Simulation summary

We ran B3PW91 on BaVPO6 in P312, no. 149 (in the unit cell of BaVAsO6) and found that its calculated direct band gap is 2.988 eV.

When Kr in P63/mmc, no. 194 (under an applied pressure of 3 GPa) is calculated with optB86b-vdW, the calculated direct band gap is 7.450 eV. When Kr (Fm-3m) at ambient pressure is measured, the band gap is 11.6 eV (exciton series limit in absorption and reflection).

When HgZn5Se6 in P3m1, no. 156 is calculated with HSE06 hybrid DFT, the calculated direct band gap is 1.290 eV.

We ran HLE17 on SrZrF6 in Fm-3m, no. 225 and found that its calculated direct band gap is 7.354 eV.

When Na3SbS4 in I-43m is calculated with r2SCAN+D4, the calculated direct band gap is 2.407 eV.

We ran TASK on HgP2 in P63/mmc, no. 194 (under an applied pressure of 2 GPa) and found that its calculated direct band gap is 0.964 eV.

When InAsO4 in Cmmm, no. 65 is calculated with HSE06 hybrid DFT, the calculated direct band gap is 1.886 eV and the hole effective mass (harmonic mean over directions) is 1.500 m₀.

When BeCN2 in I-42d, no. 122 (under an applied pressure of 6 GPa) is calculated with evGW0@PBEsol, the calculated direct band gap is 7.011 eV.

We ran DFT-LDA on ZrSn2S2Se4 in P-3m1 (remark: doubtful: the gap is so narrow that the bands may be crossed or inverted) and found that its calculated direct band gap is 0.864 eV.

When Hg2ZnSeTe2 in Imm2 (at 3 GPa) is calculated with HSE06 hybrid DFT, the calculated direct band gap is 0.522 eV.

When TeCl3 in Cm, no. 8 (under an applied pressure of 6 GPa) is calculated with r2SCAN+rVV10, the calculated direct band gap is 2.973 eV.

When CaY2F8 in C2/m, no. 12 is calculated with HSE06 hybrid DFT, the calculated direct band gap is 9.305 eV.